{"compound": "Ba2LaRuO6", "space_group": "R-3", "method": "hybrid DFT (HSE06)", "largest spin moment on one atom [μB]": 2.195, "measured": "Ba2LaRuO6 (P-1): ordered moment 1.96 μB (powder, for Ru, neutron diffraction)"}
{"compound": "Sr4Pd3Sn", "space_group": "Pmm2, No. 25", "method": "PET-OMat-S (machine-learned potential)", "remark": "without LO-TO splitting", "top optical phonon [cm-1]": 161}